Simulation summary

SbTe2V2 (space group P63/mmc) (using the Ni2SbTe2 cell parameters) was studied in LDA, where its net magnetic moment μ equals 0.23 Bohr magnetons per atom.

cubic double perovskite Ba2CaO6Os (at a pressure of 3 GPa) was studied in PBE, where its net magnetic moment μ equals 0.19 Bohr magnetons per atom.

EuO7Si2Ti (space group Cmcm) was studied in PBE+U, where its net magnetic moment μ equals 0.64 Bohr magnetons per atom.

Within PBE+U, BaMn4O7Sc (space group C2) is found to have a net magnetic moment μ of 0.00 Bohr magnetons per atom.

K2Co6O7 (space group Pnnm) was studied in r2SCAN, where its net magnetic moment μ equals 0.00 Bohr magnetons per atom.

Within r2SCAN, half-Heusler MnPtSn is found to have a net magnetic moment μ of 1.31 Bohr magnetons per atom. In experiments on it, the saturation moment per atom is 1.17 μB (C1b).

Ag3FeNi2O6 (space group C2/m) was studied in r2SCAN, where its net magnetic moment μ equals 0.58 Bohr magnetons per atom.

Within PBE+U, Ag2NiV3O8 (space group R-3m) is found to have a net magnetic moment μ of 0.36 Bohr magnetons per atom.

FeNbO3 (space group Cmcm) was studied in PBE+U, where its net magnetic moment μ equals 0.67 Bohr magnetons per atom.

Within PBE+U, LiCuCoO2 (space group Pnma) is found to have a net magnetic moment μ of 0.00 Bohr magnetons per atom.

MnSe (manganese selenide) (space group I-4m2) (biaxially strained by -1% in the (110) plane) was studied in HSE06, where its net magnetic moment μ equals 0.00 Bohr magnetons per atom.

AgCoRu (space group I4mm) was studied in PBEsol, where its net magnetic moment μ equals 0.06 Bohr magnetons per atom.

Cu3Au-type Pt3V (biaxially strained by -1.5% in the (111) plane) was studied in WC, where its net magnetic moment μ equals 0.32 Bohr magnetons per atom. Experiment gives unstrained Pt3V (Pm-3m) a saturation moment per atom of 0.025 μB (4.2 K, high-field magnetization to 150 kOe).

MnFe2Co4Ni5 (space group Pmmm) (at 4 GPa) was studied in PBE, where its net magnetic moment μ equals 1.31 Bohr magnetons per atom.

Al4GeNi15 (space group P4/mmm) was studied in PBE, where its net magnetic moment μ equals 0.16 Bohr magnetons per atom.

C14 Fe2Hf (uniaxial strain ∥ [0001]: +2.25%, transverse dimensions constant) was studied in PBE, where its net magnetic moment μ equals 1.04 Bohr magnetons per atom. In the lab, unstrained Fe2Hf (MgCu2 type, Fd-3m) shows a saturation moment per atom of 0.973 μB.